First-principles data

We ran DFT-r2SCAN on Ag3MnP2O8 (space group P-1) and found that its computed widest gap near the Fermi level is 1.156 eV and its computed gap between filled and empty levels is 1.156 eV.

We ran DD-r2SCANH on a neutral lithium interstitial defect in LuF<sub>3</sub> (space group Pm-3m) (32-site supercell) and found that its computed widest gap near the Fermi level is 9.042 eV, its computed gap between filled and empty levels is 3.000 eV, its net spin moment of the cell is 1 μB and its largest spin moment on one atom is 0.032 μB.

We ran DFT (LDA) on SrYBS<sub>4</sub> (space group P2<sub>1</sub>/m) and found that its computed widest gap near the Fermi level is 1.553 eV and its computed gap between filled and empty levels is 1.553 eV.

When germanium incorporated on the indium sublattice in ordered In<sub>0.25</sub>Ga<sub>0.75</sub>As (space group Pmm2) (1 out of 4) is calculated with LAK, the computed widest gap near the Fermi level is 0.827 eV and the computed gap between filled and empty levels is 0.000 eV. Experiment gives In0.25Ga0.75As (alloy, F-43m) a band gap of 1.18 eV (film, strained on GaAs, optical measurement).

When Cd<sub>3</sub>HgSe<sub>2</sub>Te<sub>2</sub> (space group Cmm2) is calculated with MS1, the computed widest gap near the Fermi level is 0.345 eV and the computed gap between filled and empty levels is 0.345 eV.

We ran DFT-r2SCAN on K<sub>2</sub>AuSb (space group Cmcm) and found that its computed widest gap near the Fermi level is 1.204 eV and its computed gap between filled and empty levels is 1.204 eV.

When Zr<sub>3</sub>GeO<sub>8</sub> (space group I-42m) is calculated with r2SCAN-L, the computed widest gap near the Fermi level is 4.207 eV and the computed gap between filled and empty levels is 4.207 eV.

When Cl substituting for Si in SiN2 (space group Pa-3) (1 in 16) is calculated with DFT-HSE06, the computed widest gap near the Fermi level is 2.856 eV, the computed gap between filled and empty levels is 1.060 eV, the net spin moment of the cell is 1 μB and the largest spin moment on one atom is 0.264 μB.

We ran DFT (LDA) on Nb<sub>3</sub>Ni<sub>5</sub>Sb<sub>5</sub> (space group C2) and found that its computed widest gap near the Fermi level is 0.431 eV and its computed gap between filled and empty levels is 0.431 eV.

We ran DFT-r2SCAN on iridium incorporated on the strontium sublattice in SrCu<sub>2</sub>O<sub>2</sub> (space group I4<sub>1</sub>/amd) (25% Ir-doped) and found that its computed widest gap near the Fermi level is 0.720 eV and its computed gap between filled and empty levels is 0.000 eV. Experimentally, undoped SrCu2O2 (I41/amd) has a band gap of 3.3 eV.

When RaThN<sub>2</sub> (space group P6<sub>3</sub>/mmc) is calculated with DFT-r2SCAN, the computed widest gap near the Fermi level is 0.711 eV and the computed gap between filled and empty levels is 0.711 eV.

When tellurium incorporated on the arsenic sublattice (site 3 of 3) in Ga<sub>2</sub>Al<sub>4</sub>P<sub>3</sub>As<sub>3</sub> (space group Pm) (1 out of 6) is calculated with DFT (LDA), the computed widest gap near the Fermi level is 1.315 eV and the computed gap between filled and empty levels is 0.000 eV.